Calculated properties

At the DFT (LDA) level, Si shows an atomic volume of 20 Å3/atom. Experiment gives it a volume of 20.02 Å³/atom (diffraction).